Calculated properties

compound; space group; case; experiment; method; remark; result
BiMn; No. 194; -; saturation moment per atom = 1.92 μB (NiAs type, low-temperature phase); PBEsol; -; magnetic moment 1.67 Bohr magnetons per atom
SnSe2; -; sheet, +1% biaxial strain in its plane; -; RPBE; -; EA 4.94 eV
NaCl; -; -; band gap = 8.97 eV; HSE06@PBE; -; calculated smallest direct gap 6.297 eV
AlGaIn₂N₄; No. 8; +1% uniaxial strain along [100]; -; BLYP+D3(BJ); -; calculated band gap E_g 0.87 eV
Co₂TiZrSi₄; No. 6; -; -; PBEsol; -; "shortest center-to-vertex distance in the Co coordination polyhedron 2.313 Å; longest Co bond length in the first coordination shell 2.624 Å"
ZnCd₂MgS₄; No. 47; -; -; PBE; doubtful: the gap is so narrow that the bands may be inverted; electron band mass 0.22 m₀
GaAl₃O₆; No. 146; -; GaAl3O6 (alloy, R-3c): band gap = 7.88 eV (film, XPS energy-loss onset); PBEsol; -; calculated smallest direct gap 4.874 eV
RuNb; No. 123; -1% uniaxial strain along [110]; -; WC; -; "near-Fermi-level density of states (DOS, window half-width ≈ 0.2 eV) 1.151 states/eV per atom; Fermi-surface average of v_F 4.709 10⁵ m/s"
ZnMg₃Cd₄Te₈; No. 119; at 1 GPa; -; PBE; -; hole effective mass m_h* harmonically averaged over directions 0.253 m₀
NbBiLi₂O₆; No. 146; +1.5% uniaxial strain along [0001], other dimensions held; -; HSE06@PBE; -; calculated band gap E_g 2.97 eV
τ-Co₂₁V₂B₆; -; -; -; PBE; -; highest spin moment of any atom 1.600 Bohr magnetons
PbSi₄C₅; No. 160; -; -; GFN1-xTB (tight binding); -; cell volume per atom 12.3 A^3/atom
GeSi9; I-4m2; -; -; PET-OMAD-S (machine-learned potential); -; formation enthalpy 0.00 eV/atom
TaTi₃Si₂Ge₂; No. 47; -; -; PET-OMAD-S (machine-learned potential); -; lowest zone-centre optic mode frequency (negative when imaginary) -40.60 cm-1
InGa2AlSe4; P3m1; +2% biaxial strain in the (0001) plane; -; r2SCAN+D4; -; calculated smallest direct gap 0.895 eV
ZrHf₃Se₈; No. 121; -; -; HSE06@PBE; -; calculated smallest direct gap 1.612 eV